{"compound": "Y3Sb2Te", "space_group": "P-3m1", "method": "r2SCAN meta-GGA", "remark": "without LO-TO splitting", "highest phonon wavenumber at q = 0 (without LO–TO splitting) [cm^-1]": 176}
{"compound": "AgAuBi2O4", "space_group": "C2/m", "method": "r2SCAN meta-GGA", "average nearest-neighbor distance around Au (CN = 2) [Å]": 2.001, "average nearest-neighbor distance around Ag (CN = 2) [Å]": 2.082}
{"compound": "Hf3Sr2O8", "space_group": "C2/m", "system": "pressure: 4.5 GPa", "method": "HSE06 hybrid DFT", "calculated band gap [eV]": 5.97}
{"compound": "Co3RuAl2", "space_group": "P4mm", "method": "BEEF-vdW", "net magnetization [Bohr magnetons per atom]": 0.81}
{"compound": "Ca2NCl", "space_group": "R-3m", "method": "r2SCAN meta-GGA", "remark": "without LO-TO splitting", "highest phonon wavenumber at q = 0 (without LO–TO splitting) [cm^-1]": 439}
{"compound": "W5Ta", "space_group": "Cmmm", "system": "pressure: 6 GPa", "method": "EAM (force field)", "remark": "without LO-TO splitting", "highest phonon wavenumber at q = 0 (without LO–TO splitting) [cm^-1]": 234}
{"compound": "Cs2POF5", "space_group": "I4mm", "method": "GW (G0W0@r2SCAN)", "calculated band gap [eV]": 7.99}
{"compound": "TiFeCuIn", "space_group": "F-43m", "method": "DFT-LDA", "remark": "not the ground state", "DOS near EF (about ±0.2 eV) [states/eV per atom]": 0.842, "⟨vF⟩ [10⁵ m/s]": 2.870, "DOS spin polarization near EF [%]": -0.62, "largest on-site spin moment [μB]": 1.048}
{"compound": "Ga4PAs3", "space_group": "I-42m", "system": "cell parameters taken from Al4PAs3", "method": "DFT-LDA", "calculated band gap [eV]": 0.68, "lab value": "Ga4PAs3 (alloy, F-43m): band gap = 1.72 eV (film, photoluminescence)"}
{"compound": "hcp Al", "space_group": "P63/mmc", "system": "[0001] axis strained uniaxially by +1.6%", "method": "DFT (PBEsol)", "DOS near EF (about ±0.2 eV) [states/eV per atom]": 0.412, "⟨vF⟩ [10⁵ m/s]": 15.13, "axial stress under uniaxial loading (tensile positive) [GPa]": 1.054}
{"compound": "Sr2IrPtIn4", "space_group": "Amm2", "method": "PET-OMat-S (machine-learned potential)", "remark": "without LO-TO splitting", "highest phonon wavenumber at q = 0 (without LO–TO splitting) [cm^-1]": 144}
{"compound": "NbGaO4", "space_group": "C2/m", "system": "+1.5% equibiaxial strain in (001)", "method": "DFT (PBEsol)", "calculated band gap [eV]": 3.56}